formula & space group & system & experiment & method & remark & result \\
\hline
CaMgTiO4 & Pnma & - & - & r2SCAN meta-GGA & - & shear modulus G 50 GPa; modulus of elasticity in tension 128 GPa \\
CsSi & P4̄3n, no. 218 & - & - & r2SCAN+rVV10 & - & D_calc 3.52 g/cm³; signed distance to the hull of all other phases (positive above) -187 meV atom⁻¹; cohesive energy of the solid 2.99 eV/atom \\
Bi₂Mg₅Se₂ & I4̄2d, no. 122 & - & - & r2SCAN+rVV10 & - & K0 42 GPa \\
SiSe2 & I-42d & (301) surface & - & r2SCAN meta-GGA & - & r2SCAN E_ads(CH₄, molecular) -0.06 eV \\
HfTa2Co2CuInSn2 & P3m1 & - & - & r2SCAN, at 300 K with vibrations & - & r2SCAN volume at 300 K including vibrational effects 18.09 Å3/atom \\
Mo₃Mn₂Cu₂O₁₂ & P2₁2₁2₁, no. 19 & - & - & r2SCAN+U & - & computed Eg^dir 0.95 eV \\
Zr₂HfSi & P4₂/n, no. 86 & - & - & r2SCAN meta-GGA & - & K0 122 GPa \\
Rh₂MgCa₂ & Immm, no. 71 & - & - & r2SCAN meta-GGA & - & formation enthalpy -0.43 eV/atom \\
Be₆Cu₂Pd & I4/mmm, no. 139 & - & - & r2SCAN+rVV10 & - & average volume per atom 9.4 Å3/atom \\
TiF₂ & Pnma, no. 62 & - & TiF2 (phase not stated): density 3.79 g/cm³ (powder, 298 K) & r2SCAN meta-GGA & - & D_calc 3.41 g/cm³; signed distance to the hull of all other phases (positive above) 180 meV atom⁻¹; cohesive energy of the solid 5.23 eV/atom \\
Sn₇Zn₁₆TiSi₈As₃₂ & P4̄, no. 81 & (112) face & - & r2SCAN meta-GGA & may be polar & surface energy σ 0.80 J/m^2 \\
AuCu₅CsP₂ & P4/mmm, no. 123 & - & - & r2SCAN meta-GGA & - & D_calc 6.94 g/cm³; cohesive energy of the solid 3.60 eV/atom; DOS at EF 0.326 per eV per atom \\
Ga₁₈PdLa₆Ca₅O₆S₃₆ & P1, no. 1 & - & - & HSE06 hybrid DFT & - & formation enthalpy -1.54 eV/atom \\
SnAu₄Rh₄Mn₅ & Cmmm, no. 65 & (100) face, slab: large & - & r2SCAN meta-GGA & - & r²SCAN adsorption energy of H 0.04 eV; r²SCAN adsorption energy of O 1.69 eV; r2SCAN adsorption energy of H relative to that of O -1.65 eV \\
HgAg₃Pd₄ & Cmcm, no. 63 & - & - & r2SCAN meta-GGA & - & shear modulus G 38 GPa; modulus of elasticity in tension 106 GPa \\
Co₈Ta & P3̄1m, no. 162 & - & - & r2SCAN meta-GGA & - & average volume per atom 11.6 Å3/atom \\
NaSi₆N₄ & P1, no. 1 & - & - & HSE06 hybrid DFT & - & computed Eg^dir 1.80 eV \\
Ba₆Si₂O₉S & Fm3̄m, no. 225 & - & - & r2SCAN meta-GGA & - & shear modulus G 35 GPa; modulus of elasticity in tension 91 GPa \\
ZrBaN₂ & P4/nmm, no. 129 & - & smallest direct gap 1.99 eV (298 K, diffuse reflectance), band gap 1.97 eV (polycrystal, optical absorption edge) & HSE06 hybrid DFT & - & computed Eg^dir 2.10 eV; computed fundamental gap including spin–orbit effects 2.04 eV; D_calc 5.88 g/cm³; signed distance to the hull of all other phases (positive above) -135 meV atom⁻¹ \\
InPdTb & P6̄2m, no. 189 & (112̄1) face & - & RPBE & - & C adsorption energy (RPBE) 3.11 eV; CH₃ adsorption energy (RPBE) 0.64 eV; ΔE_C* − ΔE_CH₃* from RPBE 2.47 eV \\
MgCu₂SiTe₄ & Pc, no. 7 & - & - & r2SCAN+rVV10 & - & D_calc 5.22 g/cm³; signed distance to the hull of all other phases (positive above) 37 meV atom⁻¹; cohesive energy of the solid 3.42 eV/atom \\
Ag₂GeTeS₂ & Imm2, no. 44 & neutral germanium monovacancy, Ge-rich & - & r2SCAN+rVV10 & - & defect formation energy 2.19 eV \\
Ti₆BiPb₁₇O₃₆ & P1, no. 1 & - & - & r2SCAN+rVV10 & - & average volume per atom 15.7 Å3/atom \\
GaIn₅Pt₃Rb & R3̄m, no. 166 & - & - & r2SCAN+rVV10 & - & D_calc 8.67 g/cm³; cohesive energy of the solid 4.06 eV/atom; DOS at EF 0.46 per eV per atom \\